Simulation summary

Task: estimate the r2SCAN+D3(BJ) result for tetragonal strontium tungsten oxide (remark: without LO-TO splitting).
Answer: highest optical phonon frequency at Γ 936 cm-1
When it is measured, the highest zone-centre phonon is 921 cm⁻¹ (room-temperature Raman scattering).

Task: estimate the r2SCAN+rVV10 result for PbSnGe2Te6 [#149] (remark: without LO-TO splitting).
Answer: highest optical phonon frequency at Γ 272 cm-1

Task: estimate the DFT (PBEsol) result for VNbP [#189] (remark: without LO-TO splitting).
Answer: highest optical phonon frequency at Γ 466 cm-1

Task: estimate the MACE-MPA-0 (machine-learned potential) result for Cd3MnO4 [#47] (remark: not the ground state; without LO-TO splitting).
Answer: highest optical phonon frequency at Γ 424 cm-1

Q: What does DFT (PBEsol) give for Cu4ZnZr [#216] (constrained to the ZrAuCu4 lattice) (remark: without LO-TO splitting)?
A: The highest optical phonon frequency at Γ is 341 cm-1.

Q: What does PET-MAD-S 1.6 (machine-learned potential) give for PdTa8 [#139] (remark: without LO-TO splitting)?
A: The highest optical phonon frequency at Γ is 163 cm-1.

Task: estimate the MACE-MPA-0 (machine-learned potential) result for rhombohedral bismuth iron oxide (under biaxial strain of -3% in the (0001) plane) (remark: without LO-TO splitting).
Answer: highest optical phonon frequency at Γ 477 cm-1
In the lab, unstrained BiFeO3 (R3c) shows a highest zone-centre phonon of 598.84 cm⁻¹ (E mode, highest Raman-active mode).

Q: What does PET-OMAD-S (machine-learned potential) give for Cu2SiO3 [#36] (remark: doubtful; without LO-TO splitting)?
A: The highest optical phonon frequency at Γ is 1155 cm-1.

Q: What does DFT (PBEsol) give for LuInSe2 [R3m] (+1% biaxial strain in the (0001) plane, other dimensions held) (remark: without LO-TO splitting)?
A: The highest optical phonon frequency at Γ is 162 cm-1.

Task: estimate the BLYP result for NbCu2 [I4/mmm] (on the lattice of NbNi2) (remark: without LO-TO splitting).
Answer: highest optical phonon frequency at Γ 268 cm-1

Q: What does PET-OMat-S (machine-learned potential) give for La2Ir2Ni [Immm] (+4.5% biaxial strain in the (001) plane, other dimensions held) (remark: without LO-TO splitting)?
A: The highest optical phonon frequency at Γ is 171 cm-1.

Q: What does SevenNet-0 (machine-learned potential) give for RuCaSr2Se6 [#87] (remark: without LO-TO splitting)?
A: The highest optical phonon frequency at Γ is 211 cm-1.

Q: What does DFT (r2SCAN) give for Bi2Ga2In3 [#12] (remark: doubtful: it relaxed to a cell whose proportions differ from the given one's by over 8%; without LO-TO splitting)?
A: The highest optical phonon frequency at Γ is 212 cm-1.

Task: estimate the PET-OMat-S (machine-learned potential) result for Y2InN [P63/mmc] (remark: without LO-TO splitting).
Answer: highest optical phonon frequency at Γ 374 cm-1

Task: estimate the MACE-MPA-0 (machine-learned potential) result for Sc3Sb2 [R-3m] (remark: without LO-TO splitting).
Answer: highest optical phonon frequency at Γ 221 cm-1

Task: estimate the PET-OMat-S (machine-learned potential) result for LaAuGa6 [P4/mmm] (-2% biaxial strain in the (100) plane) (remark: without LO-TO splitting).
Answer: highest optical phonon frequency at Γ 249 cm-1

Q: What does DFT (PBEsol) give for half-Heusler TiIrAs [F-43m] (remark: without LO-TO splitting)?
A: The highest optical phonon frequency at Γ is 256 cm-1.

Task: estimate the PET-OMat-S (machine-learned potential) result for NaScSSe [P3m1] (remark: without LO-TO splitting).
Answer: highest optical phonon frequency at Γ 314 cm-1

Q: What does hybrid DFT (HSE06) give for ZrCa6Se8 [#225] (under biaxial strain of -0.75% in the (001) plane) (remark: without LO-TO splitting)?
A: The highest optical phonon frequency at Γ is 266 cm-1.

Task: estimate the DFT (r2SCAN) result for ThAgLiRb2O4 [#8] (remark: without LO-TO splitting).
Answer: highest optical phonon frequency at Γ 611 cm-1

Q: What does PET-OMat-S (machine-learned potential) give for AlIn2PSb2 [#156] (remark: without LO-TO splitting)?
A: The highest optical phonon frequency at Γ is 400 cm-1.

Q: What does DFT (PBEsol) give for MoIr2Cu [I4/mmm] (remark: without LO-TO splitting)?
A: The highest optical phonon frequency at Γ is 211 cm-1.

Task: estimate the r2SCAN+D3(BJ) result for PtSSe [P3m1] (at 4 GPa) (remark: without LO-TO splitting).
Answer: highest optical phonon frequency at Γ 336 cm-1

Task: estimate the DFT (r2SCAN) result for YIn3Sc2N6 [#12] (remark: without LO-TO splitting).
Answer: highest optical phonon frequency at Γ 609 cm-1